Calculated properties

crystal; space group; case; theory; remark; result; experiment
HfTaSe; P4/nmm, tetragonal; nanosheet, 3-layer-thick film; rVV10; -; cleavage energy 0.62 J/m²; -
MoCu3Te4; P-43m, cubic; substitutional selenium impurity at the tellurium site, on 1 of 16 sublattice sites; r2SCAN+SOC; doubtful: it includes the strain energy of another functional's geometry; substitutional energy -0.42 eV; -
2H-NbTe2; P63/mmc; -; optB88-vdW; -; density of states within about 0.4 eV of the Fermi energy 0.789 states/eV per atom; -
B6N3P2As; P3m1, trigonal; neutral nitrogen monovacancy (site 2 of 3), 48 atoms/cell; v2-sregTM; -; density of states within about 0.4 eV of the Fermi energy 0.082 states/eV per atom; -
Sc3Au2Ga4; C2/m; (001) surface, 14.6 Å film; rev-vdW-DF2; -; density of states within about 0.2 eV of the Fermi energy 0.501 states/eV per atom; -
ordered Mg0.6Zn0.3Hg0.1S0.2Te0.8; Cm, monoclinic; -; HSE06 hybrid DFT; -; mean atomic volume 30.3 Å³/atom; -
MgLa2Pt3Zn4; P-4m2, tetragonal; neutral interstitial zinc, 30 atoms/cell; r2SCAN+SOC; -; density of states within about 0.4 eV of the Fermi energy 0.486 states/eV per atom; -
(001)-oriented NbW surface; P4/nmm, tetragonal; 12.9 Å thick layer; DFT (PBEsol); -; vacuum work function 3.95 eV; -
(11-20)-oriented Y4C2Te surface; R-3m, rhombohedral; 9.2 Å thick layer; r2SCAN meta-GGA; -; vacuum work function 3.18 eV; -
Ga4Al2P3As3; Pm, monoclinic; neutral aluminum-on-arsenic antisite (site 1 of 3), 24 atoms/cell; DFT (PBEsol); doubtful; "net spin magnetisation per cell 0.155 μ_B; maximum atom-resolved spin moment 0.025 μ_B"; -
M-YTaO4; C2/c; Cu substituting for Ta, 25% Cu; HSE06 hybrid DFT; -; "calculated maximum gap around the Fermi energy 2.770 eV; net spin magnetisation per cell 2 μ_B; maximum atom-resolved spin moment 0.821 μ_B"; undoped YTaO4 (C2/c): optical gap = 5.0 eV (single crystal, absorption edge from Tauc plots of polarized transmittance)
FrCu3S2; P-3m1, trigonal; -; HSE06 hybrid DFT; -; "calculated maximum gap around the Fermi energy 2.895 eV; calculated ε(lowest unoccupied) − ε(highest occupied) 2.895 eV"; -
(001)-oriented Ca2MoN3 surface; P-1, triclinic; 11.8 Å thick layer; DFT (PBEsol); -; surface energy γ 0.92 J/m²; -
LaRhP; I41md, tetragonal; -; HISS; -; density of states within about 0.4 eV of the Fermi energy 0.375 states/eV per atom; -
Sc4Te4Se; C2/m, monoclinic; substitutional phosphorus impurity at the tellurium site (5-fold site), on 1 of 12 sublattice sites; SOGGA; doubtful: it includes the strain energy of another functional's geometry; substitutional energy -0.10 eV; -
(111)-oriented Mg6Bi2N surface; Fm-3m, cubic; 10.4 Å thick layer; DFT (PBEsol); -; electron affinity χ 3.12 eV; -